PET-OMat-S (machine-learned potential) predicts that InSnTe$_{2}$ (P4/mmm) has an average volume per atom of 32.1 Å3/atom.
rev-vdW-DF2 gives orthorhombic germanium(II) sulfide an average volume per atom of 20.9 Å3/atom. In experiments on it, the volume is 20.54 Å³/atom (diffraction).
PBEsol predicts that AlN$_{8}$ScY$_{6}$ (P2/m) has an average volume per atom of 13.2 Å3/atom.
PBE predicts that C$_{2}$FV$_{3}$ (P$\bar{4}$m2) has a density of electronic states g(E) within roughly 0.2 eV on either side of the Fermi level of 0.838 states/eV per atom, a spin polarization P close to the Fermi level of 18.53 % and a maximum spin magnetic moment on a single atom of 0.654 Bohr magnetons.
PBEsol predicts that TiAs (P63/mmc) (-1% uniaxial strain along [1-100]) has a density of electronic states g(E) within roughly 0.2 eV on either side of the Fermi level of 0.457 states/eV per atom.
PBE predicts that MgO$_{6}$PtSr$_{3}$ (R$\bar{3}$c) (uniaxial strain ε = -2.4% along [1$\bar{1}$00]) (remark: doubtful) has a hole effective mass m$_{h}$* harmonically averaged over directions of 1.845 m0.
PBE gives cubic perovskite yttrium monoaluminate an average volume per atom of 10.3 Å3/atom. As measured, YAlO3 (P63/mmc) has a volume of 12.34 Å³/atom (diffraction).
PET-OMat-S (machine-learned potential) gives HfRhGe (P-62m) (at 4 GPa) an average volume per atom of 16.2 Å3/atom.
SCAN predicts that TiWCo4 (F-43m) (remark: doubtful) has an average volume per atom of 12.1 Å3/atom.
r²SCAN gives ScYSi2O7 (C2) an average volume per atom of 12.2 Å3/atom.
LDA gives Co$_{3}$Ge$_{2}$SiZr$_{3}$ (P$\bar{6}$) (remark: doubtful: it includes the strain energy of another functional's geometry) a formation energy per atom of -0.80 eV/atom.
SevenNet-l3i5 (machine-learned potential) predicts that AsCl$_{6}$CuK$_{2}$ (Fm$\bar{3}$m) has an incompressibility of 32 GPa.
PBE predicts that Al$_{2}$As$_{6}$In$_{5}$P (Imm2) has an average volume per atom of 27.5 Å3/atom.
r²SCAN predicts that Mn$_{2}$Ni$_{2}$O$_{9}$Ta$_{2}$ (P$\bar{3}$c1) has a net magnetic moment μ of 0.00 μ_B/atom.
HSE06 predicts that Si$_{5}$Sn$_{3}$ (Cmm2) (uniaxial strain ε = -2% along [100]) has a calculated band gap E$_{g}$ of 0.20 eV.
optB86b-vdW predicts that Ti4ZnSnN2 (P-6m2) (+1% biaxial strain in the (0001) plane, other dimensions held) has a density of electronic states g(E) within roughly 0.2 eV on either side of the Fermi level of 0.614 states/eV per atom, a strain energy of 2.607 meV atom⁻¹ and an average in-plane stress (σ$_{xx}$ + σ$_{yy}$)/2 (tensile > 0) of 3.207 GPa.
SevenNet-l3i5+D3(BJ) (machine-learned potential) gives Sc4InN5 (C2/m) an average volume per atom of 11.5 Å3/atom.
B3LYP gives AlI$_{6}$Ti (R3) a net magnetic moment μ of 0.12 μ_B/atom.
PBEsol predicts that O$_{4}$TiV (I$\bar{4}$m2) (biaxial ε$_{∥}$ = +1%, (110) plane) has a density of electronic states g(E) within roughly 0.2 eV on either side of the Fermi level of 0.525 states/eV per atom, a spin polarization P close to the Fermi level of 90.29 %, a maximum spin magnetic moment on a single atom of 0.741 Bohr magnetons, a strain energy of 1.379 meV atom⁻¹ and an average in-plane stress (σ$_{xx}$ + σ$_{yy}$)/2 (tensile > 0) of 2.016 GPa.
LDA predicts that GeO$_{8}$SiZr$_{2}$ (I$\bar{4}$) (uniaxial strain ε = -3% along [100]) has a hole effective mass m$_{h}$* harmonically averaged over directions of 1.317 m0, a strain energy of 8.788 meV atom⁻¹ and a uniaxial stress (+ tensile, − compressive) of -9.086 GPa.
PET-OMat-S (machine-learned potential) gives YHfCo11 (Imm2) a formation energy per atom of -0.12 eV/atom.
PBE gives C$_{3}$Nb$_{2}$Ta (P$\bar{3}$m1) (fixed TaNb$_{2}$N$_{3}$ cell) a density of electronic states g(E) within roughly 0.2 eV on either side of the Fermi level of 0.301 states/eV per atom.
PBE predicts that CdMn2Te3 (P3m1) (+2% uniaxial strain along [0001], other dimensions held) has a net magnetic moment μ of 0.00 μ_B/atom.
rVV10 predicts that C$_{3}$Si$_{2}$Ta (P3m1) (remark: doubtful: it includes the strain energy of another functional's geometry) has a formation energy per atom of 0.01 eV/atom.
LDA gives In2GaAlSb4 (R3m) (remark: doubtful: it includes the strain energy of another functional's geometry) a formation energy per atom of -0.07 eV/atom.
PBE gives cassiterite (stannic oxide) an average volume per atom of 12.8 Å3/atom. In experiments on it, the volume is 11.92 Å³/atom (diffraction).
LAK gives tantalum(V) oxide (Pmmn) (remark: doubtful: it includes the strain energy of another functional's geometry) a formation energy per atom of -3.21 eV/atom. As measured, Ta2O5 (phase not stated) has a formation enthalpy of -2100 kJ/mol (298 K).
GLLB-SC gives wurtzite cadmium(II) sulfide a calculated min. direct gap of 2.464 eV. When it is measured, the band gap is 2.4 eV (295 K).
PBE+D3(BJ) gives WSSe (P-6m2) (-0.8% biaxial strain in the (0001) plane) a relative change in the (0001) interplanar spacing of 0.297 %.
PBE gives Li2SO (P63mc) (remark: doubtful: it includes the strain energy of another functional's geometry) a formation energy per atom of -1.10 eV/atom.
r²SCAN+D3(BJ) gives 2H-aluminium nitride (biaxial ε$_{∥}$ = +0.75%, (0001) plane) (remark: without LO-TO splitting) a highest Γ-point phonon frequency of 741 cm⁻¹. Measurements on AlN (F-43m) find a highest zone-centre phonon of 646 cm⁻¹ (film, infrared spectroscopic ellipsometry).
MACE-MPA-0 (machine-learned potential) gives AlN$_{3}$ScY (Amm2) (remark: without LO-TO splitting) a highest Γ-point phonon frequency of 657 cm⁻¹.